{"compound": "LiBeZrAu", "space_group": "F-43m", "method": "PET-OMAD-S+D3(BJ) (machine-learned potential)", "bulk modulus B0 [GPa]": 127}
{"compound": "WPd2", "space_group": "Immm", "method": "r2SCAN+rVV10", "average DOS within approximately ±0.2 eV of the Fermi level [states/eV per atom]": 0.540, "⟨vF⟩ [10⁵ m/s]": 5.229}
{"compound": "MgHf3N4", "space_group": "Pm-3m", "method": "PBEsol", "average DOS within approximately ±0.2 eV of the Fermi level [states/eV per atom]": 0.150, "Hill-averaged shear modulus GH [GPa]": 190.6, "VRH-averaged elastic modulus E [GPa]": 459.2, "elastic stiffness coefficient c11 [GPa]": 565.0, "elastic stiffness coefficient c12 [GPa]": 106.0, "elastic stiffness coefficient c44 [GPa]": 168.3}
{"compound": "4H-SiC", "system": "P = 5 GPa", "measured": "SiC (3-layer polytype, F-43m) at ambient pressure: highest zone-centre phonon 795 cm⁻¹ (Raman)", "method": "PBEsol", "remark": "without LO-TO splitting", "highest Γ-point phonon frequency [1/cm]": 932}
{"compound": "Pt7Au", "space_group": "Fm-3m", "method": "TM", "average DOS within approximately ±0.2 eV of the Fermi level [states/eV per atom]": 1.429}
{"compound": "PbZn2Te3", "space_group": "Imm2", "method": "optB88-vdW", "formation energy [eV per atom]": -0.3}
{"compound": "Au2ZnGeS4", "space_group": "I-42m", "method": "r2SCAN50", "volume per atom [Å^3/atom]": 21}
{"compound": "LaMnPb", "space_group": "P4/nmm", "method": "TM", "remark": "not the ground state", "volume per atom [Å^3/atom]": 26}
{"compound": "Ni7Cu", "space_group": "Fm-3m", "system": "with the lattice vectors of Pd7Cu", "method": "PBEsol", "magnetic moment [μ_B/atom]": 0.6}
{"compound": "Ag4Zn2InGa", "space_group": "Cmmm", "system": "+1.5% uniaxial strain along [001]", "method": "r2SCAN", "longest Zn bond length in the first coordination shell [angstrom]": 3.003, "⟨ε⊥⟩ [%]": -0.566}
{"compound": "D1a WNi4", "system": "uniaxial strain ∥ [110]: +1.2%", "measured": "unstrained WNi4 (tetragonal b.c., ordered, I4/m): a = 5.73, c = 3.553 Å (X-ray diffraction)", "method": "r2SCAN", "c-axis length [angstrom]": 3.491, "mass per unit volume [g/cm3]": 12.20, "average nearest-neighbor distance [angstrom]": 2.499, "shortest W–X distance (X in the first shell) [angstrom]": 2.508, "longest W bond length in the first coordination shell [angstrom]": 2.565, "⟨ε⊥⟩ [%]": -0.405}
{"compound": "LaScPt2Ge2", "space_group": "P-3m1", "method": "rev-vdW-DF2", "average DOS within approximately ±0.2 eV of the Fermi level [states/eV per atom]": 0.386}
{"compound": "Rb3OI", "space_group": "Pm-3m", "method": "PBEsol", "bulk modulus B0 [GPa]": 18}
{"compound": "K2CdSnBr6", "space_group": "R3", "method": "PBEsol", "directional harmonic mean hole mass ⟨1/mh*⟩⁻¹ [m_0]": 0.751, "Hill-averaged shear modulus GH [GPa]": 6.69, "VRH-averaged elastic modulus E [GPa]": 18.36, "elastic stiffness coefficient c11 [GPa]": 36.89, "elastic stiffness coefficient c12 [GPa]": 23.65}
{"compound": "Cs2SiP2", "space_group": "Ibam", "method": "vdW-DF-C09", "calculated minimum direct band gap [eV]": 1.759}
{"compound": "Be2Hg2STe3", "space_group": "Pmm2", "system": "under biaxial strain of -3% in the (001) plane, other dimensions fixed", "method": "PET-OMAD-S+D3(BJ) (machine-learned potential)", "minimum optical phonon frequency ω_min at the Γ point (imaginary modes negative) [1/cm]": -25.22}